First-principles data

| formula | space group | functional | volume [Å³ per atom] | expt. |
|---|---|---|---|---|
| C$_3$H$_2$F$_3$N$_3$S | P2$_1$/c, no. 14 | r2SCAN+rVV10 | 12 | volume 12.71 Å³/atom (120 K, diffraction) |
| GaCoCrV | F-43m, no. 216 | r2SCAN | 12 | - |
| Pd$_3$Sr$_2$Sb$_2$ | C2/m, no. 12 | r2SCAN | 24 | - |
| Cu$_2$Mg$_3$Sr$_2$ | C2/m, no. 12 | r2SCAN | 25 | - |
| ScNi15Zn4 | P4/mmm | r2SCAN | 11 | - |
| OsCoBiO$_6$ | P312, no. 149 | r2SCAN+U | 12 | - |
| Na3Sc2UTe6 | C2/m | r2SCAN+rVV10 | 30 | - |
| Zn$_4$P$_6$N$_{12}$Se | I-43m, no. 217 | r2SCAN | 12 | - |